Relaxed structures from a DFT study of H on Ge's site in GeSi (F-43m)

They can include metastable forms and reference structures, such as a clean host or a free molecule. Learned potentials proposed many of the starting structures, and made any amorphous part.

A periodic cell (Ge26HSi27, charge -1), relaxed in r2SCAN with forces of up to 0.16 eV/Å left:
54
Lattice="-8.3202 0 8.3202 0 8.3202 8.3202 -8.3202 8.3202 0" pbc="T T T"
Ge -2.791 5.535 2.743
Si -4.17 4.136 4.133
Si -6.948 6.903 4.106
Si -9.684 9.695 4.118
Ge -2.794 2.717 5.508
Ge -5.558 5.533 5.514
Ge -8.315 8.29 5.518
Ge -8.335 13.868 5.571
Si -6.935 4.131 6.901
Si -9.703 6.912 6.922
Si -4.141 6.913 6.886
Si -12.505 9.694 6.938
Si -6.927 9.676 6.916
Si -9.731 12.425 6.895
Ge -8.315 5.513 8.31
Ge -11.106 8.29 8.309
Ge -5.529 8.283 8.297
Ge -13.846 11.124 8.334
Ge -8.324 11.061 8.301
Ge -5.595 13.847 8.278
Ge -11.051 13.87 8.292
H -8.076 1.02 8.552
Si -9.504 15.272 9.486
Si -15.304 9.726 9.645
Si -9.724 4.13 9.689
Si -12.522 6.907 9.678
Si -6.93 6.915 9.695
Si -9.708 9.674 9.697
Si -4.13 9.687 9.671
Si -6.923 12.434 9.703
Si -12.438 12.489 9.711
Ge -13.92 8.324 11.029
Ge -8.35 13.834 11.043
Ge -10.999 16.622 10.987
Ge -8.326 8.283 11.098
Ge -5.54 11.038 11.081
Ge -16.609 11.127 11.1
Ge -11.094 11.062 11.095
Ge -13.848 13.865 11.096
Si -9.74 6.912 12.482
Si -12.486 9.652 12.46
Si -6.953 9.692 12.492
Si -9.696 12.432 12.489
Si -15.234 12.49 12.509
Si -12.463 15.244 12.485
Ge -5.641 8.305 13.946
Ge -11.046 8.359 13.899
Ge -8.367 11.017 13.917
Ge -13.847 11.065 13.853
Ge -11.091 13.833 13.858
Si -12.459 12.435 15.257
Si -9.481 9.437 15.446
Si -15.477 15.286 15.434
Ge -11.024 11.01 16.579
